First-principles data

| crystal | space group | system | theory | V/N [Å³/atom] | experiment |
|---|---|---|---|---|---|
| alpha-WO3 | P4/nmm, No. 129 | - | PET-OMAD-S (machine-learned potential) | 13.9 | volume = 13.83 Å³/atom (diffraction) |
| Zr3Pd4BiAs3 | I222, No. 23 | - | DFT-HSE06 | 21.1 | - |
| RbZnInBr6 | P312, No. 149 | - | DFT-r2SCAN | 35.1 | - |
| HfTiAl4 | F-43m, No. 216 | - | PET-MAD-S 1.6 (machine-learned potential) | 16.4 | - |
| MgZn2O3 | P3m1 | at 10 GPa | rigid-ion Morse (force field) | 11.1 | - |
| Al3N2P | Imm2, No. 44 | -1.6% equibiaxial strain in (001) | DFT-r2SCAN | 12.9 | - |
| Sr2PbSnO6 | P21/c, No. 14 | under an applied pressure of 4 GPa | r2SCAN+rVV10 | 13.5 | - |
| Mo3Ru | Pm-3n, No. 223 | - | OFR2 | 15.1 | - |
| Al2NP | R3m, No. 160 | -2.4% equibiaxial strain in (0001) | SCAN+rVV10 | 14.3 | - |
| Ti2NbAl5 | Pmm2 | - | DFT-HSE06 | 15.9 | - |
| tetragonal Heusler Rh2CoSb | - | - | DFT-HSE06 | 14.7 | - |
| Mg2ScAg | F-43m, No. 216 | - | MACE-MPA-0 (machine-learned potential) | 20.7 | - |
| Sc3RuAg2 | P4/mmm, No. 123 | +2% [001] uniaxial strain | vdW-DF3-opt2 | 18.5 | - |
| Ru3RhAu4 | C222, No. 21 | - | WC | 15.3 | - |
| TiNbSb | I4mm, No. 107 | - | r2SCAN+SOC | 18.6 | - |
| SnH | P-3m1, No. 164 | - | rev-vdW-DF2 | 23.8 | - |
| orthorhombic PtSi | Pnma | - | DFT (LDA) | 14.8 | volume = 14.79 Å³/atom (diffraction) |
| Ag2Ga2S3Te | C2, No. 5 | -0.75% equibiaxial strain in (010) | revPBE0 | 24.2 | - |
| LiAcPH | P4/nmm, No. 129 | - | mBEEF | 18.1 | - |
| SrGa2P2 | R-3m | - | DFT-HSE06 | 22.5 | - |
| NbTi2Mo | Fm-3m, No. 225 | - | rSCAN | 16.4 | - |
| LaCr2Ge2C | P4/mmm, No. 123 | - | DFT-r2SCAN | 15.8 | - |
| AlIrZn2 | I-4m2, No. 119 | - | r2SCAN-L | 13.9 | - |
| Pb4Ge2SeTe5 | P3m1, No. 156 | - | PET-OMat-S (machine-learned potential) | 32.3 | - |
| HfNi | P4/nmm, No. 129 | - | MACE-MPA-0 (machine-learned potential) | 16.3 | - |
| TaAgNiCu | I-4m2, No. 119 | - | r2SCAN-L | 14.4 | - |
| BaAgGe3 | I4mm | - | r2SCAN+SOC | 23.0 | - |
| MgHg4Se4Te | I-4m2, No. 119 | +3.6% equibiaxial strain in (001) | HISS+SOC | 29.6 | - |
| AlCu | I41/amd, No. 141 | - | DFT-r2SCAN | 13.2 | AlCu (C2/m): volume = 14.03 Å³/atom (diffraction) |
| Ca2InNi2 | Immm | - | DFT-PBEsol | 20.2 | - |
| Hf2ZrTi3N6 | C2/m, No. 12 | -0.8% [100] uniaxial strain | r2SCAN+SOC | 10.6 | - |
| CaAs2 | P21/m, No. 11 | - | DFT-PBEsol | 22.1 | - |